Computed values

When double perovskite Ba$_{2}$MgWO$_{6}$ is calculated with optB86b-vdW (remark: without LO-TO splitting), the highest Γ-point phonon frequency is 798 cm^-1. Measurements on it find a highest zone-centre phonon of 812 cm⁻¹ (powder, Raman).

We ran BLYP on δ-MoN (P63mc) and found that its E$_{f}$ is -0.29 eV per atom. Measurements on MoN (phase not stated) find a formation enthalpy of -0.369 eV/atom.

When α-CuSCN (using the r²SCAN-relaxed structure) is calculated with LAK, the calculated E$_{g}$ is 2.67 eV. In the lab, CuSCN (phase not stated) shows a band gap of 3.4 eV.

When hcp Zn (No. 194) is calculated with OFR2, the effective isotropic shear modulus μ is 42.7 GPa, the polycrystalline elastic modulus E is 108 GPa, the isotropic transverse contraction ratio is 0.271, the C$_{11}$ is 216 GPa, the C$_{12}$ is 60.6 GPa and the C$_{13}$ is 62.8 GPa. As measured, Zn (P63/mmc) has a shear modulus of 40 GPa (hcp), a Young's modulus of 104.5 GPa (298 K, commercially pure), a Poisson's ratio of 0.249 (isotropic), a C11 of 161 GPa (hcp, single crystal, 298 K), a C12 of 34.2 GPa (hcp) and a C13 of 50 GPa (hexagonal, single crystal, 298 K, adiabatic).

When CsInCl$_{3}$ (No. 87) is calculated with PBE0, the volume per atom is 33.3 Å3/atom.

When CdCl2-type CoCl$_{2}$ is calculated with HSEsol, the lattice parameter a is 3.525 angstrom and the cell length c is 18.421 angstrom. In the lab, it shows a = 3.54 Å (CdCl2 type).

When zinc-blende GaN (F-43m) is calculated with DFT-PBE (remark: without LO-TO splitting), the highest Γ-point phonon frequency is 517 cm^-1. When it is measured, the highest zone-centre phonon is 552 cm⁻¹.

We ran DFT (LDA) on ErAu$_{2}$ (No. 139) and found that its E$_{f}$ is -0.94 eV per atom.

We ran hybrid DFT (HSE06) on Cr$_{3}$B$_{4}$ (No. 71) and found that its spin moment of chromium is 2.38 Bohr magnetons.

When chalcopyrite CuAlS2 (I-42d) is calculated with BLYP, the bulk elastic modulus is 68 GPa. In the lab, CuAlS2 (I-42d) shows a bulk modulus of 99 GPa (chalcopyrite).

When orthorhombic PdGe is calculated with HSEsol, the volume per atom is 15.6 Å3/atom. Measurements on it find a volume of 15.75 Å³/atom (diffraction).

We ran r2SCAN+D4 on SrMgSnSe$_{4}$ (No. 43) and found that its lattice parameter a is 21.842 angstrom, its cell length b is 21.972 angstrom and its cell length c is 13.438 angstrom. Experiment gives it a = 21.76, b = 21.858, c = 13.406 Å (293 K, diffraction, on the paper's own axes).

We ran DFT-PBEsol on rock-salt UO and found that its spin moment of uranium is 1.42 Bohr magnetons.

We ran revTPSS on AlB2-type ZrB2 (P6/mmm) and found that its C$_{33}$ is 455 GPa, its C$_{44}$ is 274 GPa and its C$_{66}$ is 266 GPa. Experiment gives ZrB2 (P6/mmm) a C33 of 436 GPa (single crystal, 300 K, rectangular parallelepiped resonance), a C44 of 247.5 GPa (single crystal, 300 K) and a C66 of 255.4 GPa (single crystal, 300 K, rectangular parallelepiped resonance).

When α-FeP$_{4}$ (using the r²SCAN-relaxed structure) is calculated with PBE0, the calculated E$_{g}$ is 2.72 eV. Measurements on it find a band gap of 0.32 eV (monoclinic, 300 K, thermal gap, twice the resistivity activation energy, resistivity vs temperature).

When rock-salt CaSe is calculated with OFR2, the calculated smallest direct band-gap energy E$_{g}$,dir is 3.16 eV. Experiment gives it a smallest direct gap of 4.9 eV.

We ran rVV10 on Rb2CO3 (P21/c) and found that its volume per atom is 17.7 Å3/atom. In experiments on it, the volume is 17.97 Å³/atom (diffraction).

When NaOsO3 (Pnma) is calculated with r2SCAN+D4, the E$_{f}$ is -1.46 eV per atom.

We ran optB88-vdW on demicheleite-(I) (BiSI) (Pnma) and found that its volume per atom is 31.6 Å3/atom. Measurements on it find a volume of 29.62 Å³/atom (diffraction).

When Ti$_{3}$SiC$_{2}$ MAX phase is calculated with B3LYP, the bulk elastic modulus is 188 GPa. In experiments on Ti3SiC2 (P63/mmc), the bulk modulus is 190 GPa.

We ran optB88-vdW on alpha-GeSe (Pnma) and found that its E$_{f}$ is -0.26 eV per atom. As measured, GeSe (Pnma) has a formation enthalpy of -50.3 kJ/mol (298.15 K).

When CsTmZnTe$_{3}$ (No. 63) is calculated with LAK, the E$_{f}$ is -1.22 eV per atom.

We ran MS2 on Tl$_{2}$Hg$_{3}$S$_{4}$ (No. 15) and found that its volume per atom is 26.0 Å3/atom. Measurements on it find a volume of 25.07 Å³/atom (293 K, diffraction).

We ran r2SCAN+D3 on Eu$_{9}$MgB$_{20}$O$_{41}$S$_{2}$ (No. 176) and found that its E$_{f}$ is -2.90 eV per atom.

We ran DFT-PBEsol on BaGd2ZnO5 (Pnma) (remark: of the electrons alone, at long wavelengths) and found that its index of refraction is 2.22 and its birefringence is 0.0326.

When rock-salt RbCl (Fm-3m) is calculated with LAK, the E$_{f}$ is -2.31 eV per atom. As measured, it has a formation enthalpy of -435 kJ/mol (298 K).

When CdCl$_{2}$ (No. 166) is calculated with vdW-DF3-opt2, the E$_{f}$ is -1.26 eV per atom. As measured, it has a formation enthalpy of -389 kJ/mol (298 K).

When Cu2NiSn (Fm-3m) (on the r2SCAN structure) is calculated with RPA (remark: from white Sn), the E$_{f}$ is -0.03 eV per atom. Measurements on Cu2NiSn (alloy, Fm-3m) find a formation enthalpy of -56.39 kJ/mol (298 K, tin solution drop calorimetry).

We ran hybrid DFT (HSE06) on cubic AlP and found that its low-frequency dielectric constant is 9.4. As measured, AlP (F-43m) has a static permittivity of 9.8 (zincblende, 298 K).

When scheelite-type PbMoO$_{4}$ (using the r²SCAN-relaxed structure) is calculated with G₀W₀@r2SCAN, plus r2SCAN's shift by spin-orbit coupling, the calculated smallest direct band-gap energy E$_{g}$,dir is 4.37 eV.

We ran SCAN on CsCl-type TlBr and found that its C$_{33}$ is 45.5 GPa, its C$_{44}$ is 8.6 GPa and its C$_{66}$ is 8.6 GPa. When TlBr (Pm-3m) is measured, the C44 is 7.56 GPa (cubic, single crystal, 293 K).

When hexagonal LaBr3 (P63/m) is calculated with r2SCAN+D4, the volume per atom is 31.3 Å3/atom. In the lab, it shows a volume of 30.98 Å³/atom (diffraction).